DFT results

## NaCu2ZrCl8 in P-1
r²SCAN+rVV10 results
electron effective mass along a direction 7° from [111]: 3.7 m_0
electron effective mass at 16° from the b axis: 4.4 m_0
electron effective mass along a direction 18° from [10−1]: 12 m_0

## KO4PaRb in I4mm, tetragonal
HSE06 results
calculated band gap Eg: 0.66 eV

## PuTe in Pm-3m
r²SCAN+rVV10 results
Pu local moment: 5.47 μ_B
Te local moment: -0.11 μ_B

## Cu2La4O in I4/mmm, tetragonal
r2SCAN results
electron occupation of the 2p subshell per oxygen atom: 4.7
band center ε_2p − EF of occupied O states: -5.07 eV

## Ba2CaCuF14V2 in C2/c, monoclinic
r²SCAN+U results
E_f: -3.51 eV/atom

## PtRhScY in P4mm, tetragonal
r2SCAN results
D(EF) with spin-orbit interaction: 0.49 per eV per atom
cohesive energy including spin-orbit coupling: 5.72 eV/atom

## AtBr8Tl5 in I-4, tetragonal
r²SCAN+rVV10 results
average net Bader charge per Tl atom: 0.67 e
average net Bader charge per At atom: 1.05 e
average net Bader charge per Br atom: -0.55 e

## Rh6VZn in P4/mmm, tetragonal
r2SCAN results
average net Bader charge per V atom: 1.32 e
average net Bader charge per Rh atom: -0.30 e
average net Bader charge per Zn atom: 0.50 e

## FeMnO6Sr2 in Fm-3m, cubic
r²SCAN+U results
maximum oxygen nuclear quadrupole resonance (NQR) frequency: 2.11 MHz

## potassium tetrafluoroaluminate (KAlF4) in P2_1/m, monoclinic
r2SCAN results
B/G ratio: 1.79
longitudinal sound velocity vL: 5.28 km/s
transverse speed of sound: 2.99 km/s
Debye velocity: 3.32 km/s
Debye temperature (ΘD): 414 K
minimum lattice thermal conductivity: 1.1 W/m·K

## AgBiS4Sn in Imma, orthorhombic
r²SCAN+SOC results
spin splitting of the valence band: 0.00 meV
spin-splitting coefficient αVB: 0.00 eV Å
conduction-band spin splitting Δc: 0.00 meV
spin-splitting strength α in the conduction band: 0.00 eV Å

## Na2Se4ThU in P2/m, monoclinic
r²SCAN+rVV10 results
Th–Se nearest-neighbor distance: 2.95 angstrom
U–Se nearest-neighbor distance: 2.95 angstrom
Na–Se nearest-neighbor distance: 2.98 angstrom

## Ba6Pd3Au in P21/m
r2SCAN results
Ba–Pd nearest-neighbor distance: 3.13 angstrom
Ba–Au nearest-neighbor distance: 3.39 angstrom

## B2Ca3N4 in Cmce, orthorhombic
r2SCAN results
average Bader volume per Ca atom: 12.5 Å³
average Bader volume per B atom: 3.5 Å³
average Bader volume per N atom: 21.0 Å³

## Bi3SbTe6 in P21/m
r²SCAN+rVV10 results
in-plane electron effective mass: 0.18 m_0
electron density-of-states effective mass: 0.60 m_0
Nc at 300 K: 1.2e+19 per cm³
gap to the next-higher conduction band: 0.18 eV
effective mass of holes: 0.81 m_0
hole effective mass parallel to the layers: 1.2 m_0

## FeNb4Ni in P4/mcc, tetragonal
r2SCAN results
μ_0M_s: 0.12 T
Fermi-level spin polarization: 8 %

## HfTa2Se4S2 in Pm
r²SCAN+rVV10 results
calculated band gap Eg: 0.00 eV

## Fe4WZr in F-43m, cubic
r2SCAN results
E_f: 0.05 eV/atom

## Er2B2O5Cl2 in Pbam
r2SCAN results
B–O nearest-neighbor distance: 1.34 angstrom
Er–O nearest-neighbor distance: 2.15 angstrom
Er–Cl nearest-neighbor distance: 2.63 angstrom

## LaCu3Cr4O12 in Im-3
r²SCAN+U results
largest local spin moment inside an integration sphere: 2.22 μ_B
energy change from the most favourable altermagnetic order to the most favourable competing order: -41 meV per magnetic atom
experiment: ordered moment 1.6 μB (for Cr, 5 K, neutron powder diffraction)

## Li3NpS6Sc2 in C2/m, monoclinic
r2SCAN results
magnitude of the Np spin magnetic moment with spin-orbit coupling: 3.38 μ_B

## Ag2PRbS4 in I-42m, tetragonal
r²SCAN+rVV10 results
electron occupation of the 4p subshell per rubidium atom: 6.0
DOS-weighted average of E − E_VBM over occupied Rb 4p states: -10.69 eV
electron occupation of the 4d subshell per silver atom: 9.9
DOS-weighted average of E − E_VBM over occupied Ag 4d states: -3.61 eV
electron occupation of the 3p subshell per phosphorus atom: 2.8
electron occupation of the 3p subshell per sulfur atom: 4.8

## B2 nickel monoaluminide in Pm-3m, cubic
r2SCAN results
Drude plasma energy ħΩ_p: 7.31 eV
vF,rms: 7.80 ×10⁵ m/s
electrical resistivity times electron MFP: 7.29 ×10⁻¹⁶ Ω m²

## Fe4Au in I4/m
r2SCAN results
μ_0M_s: 2.04 T
Fermi-level spin polarization: -56 %

## AgCr(SO4)2 in C2/m
HSE06 results
calculated band gap Eg: 4.19 eV

## Zr2CoGe2 in C2/m
r2SCAN results
remark: metallic, and in good metals electrons carry most of the heat
B/G ratio: 1.66
longitudinal sound velocity vL: 5.91 km/s
transverse speed of sound: 3.42 km/s
Debye velocity: 3.79 km/s
Debye temperature (ΘD): 440 K
minimum lattice thermal conductivity: 1.1 W/m·K

## La2MgNbO6 in P2_1/c, monoclinic
r2SCAN results
C44: 97.0 GPa
C55: 78.4 GPa
C66: 59.6 GPa
C15: -3.4 GPa
C25: 4.0 GPa
C35: -2.2 GPa

## CrHgNpO6 in C2/c, monoclinic
HSE06 results
calculated band gap Eg: 1.81 eV

## Cd4CoPo5 in I-4, tetragonal
r²SCAN+rVV10 results
ΔE to next VB (same spin): 0.00 eV

## Al2BaCu4 in I4/mcm, tetragonal
r2SCAN results
electron occupation of the 5p subshell per barium atom: 5.9
band center ε_5p − EF of occupied Ba states: -13.49 eV
electron occupation of the 3d subshell per copper atom: 9.7
band center ε_3d − EF of occupied Cu states: -3.23 eV
electron occupation of the 3p subshell per aluminum atom: 2.8
band center ε_3p − EF of occupied Al states: -2.69 eV

## Ba2Ga3Ge4In in P-4m2, tetragonal
r2SCAN results
In NQCC (absolute value): 100 MHz
maximum indium nuclear quadrupole resonance (NQR) frequency: 16.7 MHz

## C5H6O4Zn in P2/c, monoclinic
r²SCAN+rVV10 results
average net Bader charge per Zn atom: 1.39 e
average net Bader charge per H atom: 0.05 e
average net Bader charge per C atom: 0.67 e
average net Bader charge per O atom: -1.26 e